At the MACE-MPA-0 (machine-learned potential) level, tetragonal cesium gold indium bromide (Cs2AuInBr6) (I4/mmm, tetragonal) (keeping the Cs2AgInBr6 lattice) (remark: without LO-TO splitting) shows a top zone-centre optical mode of 195 1/cm.

According to vdW-DF, CuAu-ordered AlGaN2 (P-4m2, tetragonal) (under biaxial strain of +1% in the (001) plane) (remark: without LO-TO splitting) has a top zone-centre optical mode of 650 1/cm.

At the GFN1-xTB (tight binding) level, rock salt PbSe (Fm-3m, cubic) (under biaxial strain of -2% in the (001) plane) (remark: without LO-TO splitting) shows a top zone-centre optical mode of 36 1/cm. Experiment gives unstrained PbSe (NaCl type, Fm-3m) a zone-centre TO phonon of 44 cm⁻¹ (77 K).

According to optB88-vdW, trigonal mercury zinc selenide (HgZnSe2) (P3m1, trigonal) (remark: without LO-TO splitting) has a top zone-centre optical mode of 215 1/cm.

According to PET-OMat-S+D3(BJ) (machine-learned potential), rhombohedral TiSiC2 (R3m, rhombohedral) (under biaxial strain of +1.5% in the (0001) plane) (remark: without LO-TO splitting) has a top zone-centre optical mode of 744 1/cm.

At the PET-OMat-S (machine-learned potential) level, orthorhombic Ni4SiGe3 (Pmn21, orthorhombic) (remark: without LO-TO splitting) shows a top zone-centre optical mode of 362 1/cm.

At the PBEsol level, orthorhombic Al3PAs2 (Imm2, orthorhombic) (remark: without LO-TO splitting) shows a top zone-centre optical mode of 417 1/cm.

At the PBEsol level, YAlN2 (P3m1) (on the lattice of InAlN2) (remark: without LO-TO splitting) shows a top zone-centre optical mode of 782 1/cm.

According to PBEsol, Cd5SSe4 (R3m) (remark: without LO-TO splitting) has a top zone-centre optical mode of 274 1/cm.

At the PBE level, tetragonal intermetallic CuAl (P4/mmm, tetragonal) (remark: without LO-TO splitting) shows a top zone-centre optical mode of 245 1/cm.

At the PBE level, cubic tin germanide (SnGe) (Fm-3m, cubic) (remark: without LO-TO splitting) shows a top zone-centre optical mode of 126 1/cm.

At the MACE-MPA-0 (machine-learned potential) level, Al2AsSb (R3m) (+1.5% biaxial strain in the (0001) plane, other dimensions held) (remark: without LO-TO splitting) shows a top zone-centre optical mode of 319 1/cm.

According to r2SCAN+rVV10, CdI2-type TiTe2 (remark: without LO-TO splitting) has a top zone-centre optical mode of 270 1/cm.

At the r2SCAN+D3(BJ)-ATM level, rutile GeO2 (P42/mnm, tetragonal) (at 5 GPa) (remark: without LO-TO splitting) shows a top zone-centre optical mode of 886 1/cm. In the lab, GeO2 (rutile-type, P42/mnm) at ambient pressure shows a highest zone-centre phonon of 873 cm⁻¹ (300 K, micro-Raman spectroscopy).

At the r2SCAN level, tetragonal Al2PN (P-4m2, tetragonal) (remark: without LO-TO splitting) shows a top zone-centre optical mode of 530 1/cm.

At the PBE level, tetragonal TiYO2S (P4/mmm, tetragonal) (remark: without LO-TO splitting) shows a top zone-centre optical mode of 530 1/cm.